First-principles data

Formula	Symmetry	Case	Functional	Remark	Calculated band gap [eV]	expt.
Zn3PdRh2	P4/mmm	+1% biaxial strain in the (100) plane	DFT (PBEsol)	-	0.00	-
Nb4CN3	Amm2	-	HSE06 hybrid DFT	-	0.00	-
kesterite ZnCu2GeTe4	-	-	revM06	doubtful	2.27	-
Ta2Y2La3O12	Cm	-	HSE06 hybrid DFT	doubtful: a missing or small moment may come from starting with too little spin, or none	0.00	-
Ti6GaAs2	P-62m	-	DFT (PBEsol)	-	0.00	-
ordered In0.25Ga0.75P	Pmm2	-	r²SCANh	-	2.19	-
BiAgCa	F-43m	-	M05-2X	-	1.91	-
TeO3 (tellurium trioxide)	R-3c	-	DFT (PBEsol)	doubtful: two programs disagree under PBEsol	1.31	band gap = 3.25 eV (VF3-type rhombohedral (phase I, beta-TeO3), powder)
ordered TlGaSe1.5Te0.5	R3m	+0.8% biaxial strain in the (0001) plane	HSE06+D3(BJ)	-	0.39	-
ordered AlP0.5As0.5	P-4m2	at 2 GPa	PBE0-1/3	-	3.00	-
MgY2O4	Cmce	-	DFT (PBEsol)	-	4.00	-
In3Rh2La3	P-62m	-	HSE06 hybrid DFT	-	0.00	-